DFT results

With r2SCAN meta-GGA, we obtain for Nb1 O5 Sb1 (space group Cc, #9) a volume of 14 Å³/atom. When HfO2 (P21/c) is measured, the volume is 11.53 Å³/atom (diffraction). Calculations on hafnium dioxide (space group Pbcn, #60) with r2SCAN meta-GGA yield a volume of 12 Å³/atom. With r2SCAN+rVV10, we obtain for magnesium aluminum telluride (MgAl$_2$Te$_4$) (space group Pna2$_1$, #33) a volume of 32 Å³/atom. With r2SCAN+rVV10, we obtain for yttrium cadmium selenide (Y$_2$CdSe$_4$) (space group Imma, #74) a volume of 27 Å³/atom. With r2SCAN meta-GGA, we obtain for Hf4ZrC4 (space group I4/m) a volume of 14 Å³/atom. With r2SCAN meta-GGA, we obtain for NaLa$_2$Lu$_3$ intermetallic (space group P$\bar{3}$m1, #164) a volume of 33 Å³/atom. With r2SCAN+rVV10, we obtain for La4 Si1 Te3 (space group Pm$\bar{3}$m, #221) a volume of 33 Å³/atom. Calculations on cesium palladium aluminum germanide (CsPd$_2$AlGe) (space group P4/nmm, #129) with r2SCAN+rVV10 yield a volume of 23 Å³/atom. With r2SCAN meta-GGA, we obtain for NbCo$_4$Zn$_4$ intermetallic (space group I4/mmm, #139) a volume of 13 Å³/atom. Calculations on Sc2Mg3Sn3 (space group P63/mcm) with r2SCAN meta-GGA yield a volume of 24 Å³/atom. Calculations on Bi1 K1 O1 Te1 (space group P4/nmm, #129) with HSE06 hybrid DFT yield a volume of 25 Å³/atom. Calculations on nickel gallium silicide (Ni$_6$GaSi) (space group P4/mmm, #123) with r2SCAN meta-GGA yield a volume of 11 Å³/atom. Calculations on Co7Ni3 (space group Amm2) with r2SCAN meta-GGA yield a volume of 11 Å³/atom. Calculations on In1 S3 Se1 Sm1 Sr1 (space group Pnma, #62) with r2SCAN+rVV10 yield a volume of 29 Å³/atom. With optB86b-vdW, we obtain for KRu11O44(IO3) (space group P1) a volume of 16 Å³/atom. Calculations on antimony nitride (space group P2$_1$3, #198) with r2SCAN+D4 yield a volume of 17 Å³/atom.